Simulation summary

We ran hybrid DFT (HSE06) on SnTiLi2O5 in P4/nmm, #129 and found that its net magnetization is 0.00 μB per atom.
We ran DFT (r2SCAN) on Eu3Ga8 in Immm and found that its mass per unit volume is 6.98 g/cm³, its decomposition energy (negative if stable) is -8 meV atom⁻¹, its E_coh is 3.24 eV atom⁻¹ and its N(EF) is 0.59 per eV per atom.
When Cu2LaBaO6 in P4/mmm, #123 is calculated with DFT (r2SCAN), the volume per atom is 11.8 Å^3/atom.
When LaRbF4 in I4_1/amd, #141 is calculated with DFT-PBEsol, the mass per unit volume is 4.68 g/cm³.
When Sm3CBi in Cmcm, #63 is calculated with PBEsol with Hubbard-I f levels, the DFT+Hubbard-I bandgap, when zero or bounded by a 4f state is 0.0 eV.
We ran DFT (r2SCAN) on In7Ni14Co in Amm2, #38 and found that its mass per unit volume is 9.16 g/cm³, its decomposition energy (negative if stable) is 69 meV atom⁻¹, its E_coh is 4.01 eV atom⁻¹ and its N(EF) is 0.54 per eV per atom.
As measured, Fe2BaO4 (Cmc21) has a volume of 15.40 Å³/atom (diffraction). When Fe2BaO4 in I-4, #82 is calculated with r2SCAN+U, the volume per atom is 17.3 Å^3/atom.
When RhCuS4 in P2_1/c, #14 is calculated with hybrid DFT (HSE06), the calculated VBM–CBM gap is 0.00 eV.
Experimentally, WY2O6 (P212121) has a volume of 13.01 Å³/atom (diffraction). When WY2O6 in P2/c, #13 is calculated with DFT (r2SCAN), the volume per atom is 12.4 Å^3/atom.
We ran r2SCAN+rVV10 on RbSeBr3 in P2_1/m, #11 and found that its mass per unit volume is 3.99 g/cm³, its decomposition energy (negative if stable) is 92 meV atom⁻¹ and its E_coh is 2.45 eV atom⁻¹.
We ran r2SCAN+rVV10 on Cs2As3 in Fmmm, #69 and found that its K0 is 15 GPa.
We ran DFT (r2SCAN) on Sn2Cs2Se2S3 in P-43m, #215 and found that its ε∞ (r2SCAN) is 3.43.